Simulation summary

Compound	Space group	Functional	V/N [Å3/atom]	experimental value
RuO2	P42/mnm	DFT (PBE)	10.7	volume 10.46 Å³/atom (diffraction)